formula & symmetry & system & functional & remark & result & observed \\
\hline
rock-salt AgF & Fm-3m & +1.5% biaxial strain in the (001) plane & PBE & doubtful & density of states N(E) averaged over approximately E_F ± 0.2 eV 0.138 states/eV per atom & - \\
anatase (titanium(IV) oxide) & - & - & rigid-ion Morse (force field) & - & bulk modulus B 189 GPa & bulk modulus = 179 GPa (anatase, isothermal, high-pressure compression) \\
NiBi4 & P4/nbm & - & MACE-MPA-0 (machine-learned potential) & - & G_Hill 10.08 GPa; polycrystalline Young's modulus (Hill) 28.13 GPa; elastic stiffness c11 96.89 GPa; elastic stiffness c12 41.65 GPa; elastic stiffness c13 29.28 GPa; elastic stiffness c33 45.14 GPa & - \\
WP2 & C2/m & -0.5% biaxial strain in the (001) plane & PBE & - & volume 14.7 Å³/atom & unstrained WP2 (C2/m): volume = 14.60 Å³/atom (diffraction) \\
CdZnSnO4 & Imma, orthorhombic & ε_[100] = -1.5%, uniaxial & LDA & - & strain energy per atom 1.096 meV atom⁻¹; uniaxial stress σ (positive in tension) -1.891 GPa & - \\
In2AlAs3 & I-4m2, tetragonal & - & LDA & - & volume 26.0 Å³/atom & - \\
rock salt lanthanum monotelluride & Fm-3m, cubic & - & LDA & - & bulk modulus B 67 GPa & bulk modulus = 60.6 GPa \\
In3Cu5O4 & Cm, monoclinic & - & PBE & - & ΔE_f -0.46 eV atom⁻¹ & - \\
ordered Hf0.5Zr0.5O2 & Pc, monoclinic & - & HSE06@PBE & - & calculated E_g (direct) 6.193 eV & - \\
SrTiO3 & Pm-3m & on the lattice of SrZrO3 & LDA & - & effective mass of electrons 0.61 m₀ & unstrained SrTiO3 (I4/mcm): electron mass = 1.5 m_e (single crystal, quantum oscillations) \\
Nd2SbO2 & I4/mmm, tetragonal & (110) biaxial strain, ε = -1% & PET-OMat-S (machine-learned potential) & - & strain energy per atom 1.923 meV atom⁻¹; avg. in-plane stress (+ = tension) -1.405 GPa & - \\
Ta3VO10 & Pm, monoclinic & (001) biaxial strain, ε = -1.6% & PBEsol & - & maximum distance from Ta to its first-shell neighbors 2.270 Å; out-of-plane strain normal to (001) 1.257 % & - \\